Simulation summary

DFT-r2SCAN predicts that LuFeO3 (space group P63cm) has a V/N of 12.0 Å^3/atom. In the lab, LuFeO3 (Pnma) shows a volume of 10.94 Å³/atom (diffraction). DFT-r2SCAN predicts that cubic perovskite SrCrO3 (space group Pm-3m) has a V/N of 11.1 Å^3/atom. DFT-r2SCAN predicts that Ti5Sb (space group P-62m, No. 189) has a V/N of 17.7 Å^3/atom. r²SCAN+rVV10 predicts that Sc4AsS3 (space group I4/mmm) has a V/N of 18.2 Å^3/atom. DFT-HSE06 predicts that half-Heusler TiPtGe (space group F-43m) has a V/N of 17.4 Å^3/atom. DFT-r2SCAN predicts that hexagonal InGaO3 (space group P63/mmc) has a V/N of 11.5 Å^3/atom. Experiment gives it a volume of 11.42 Å³/atom (diffraction). DFT-r2SCAN predicts that Al5O7(OH) (space group P63mc) has a V/N of 8.4 Å^3/atom. DFT-r2SCAN gives Sn2Se3 (tin sesquiselenide) (space group P-3m1, No. 164) a V/N of 26.9 Å^3/atom.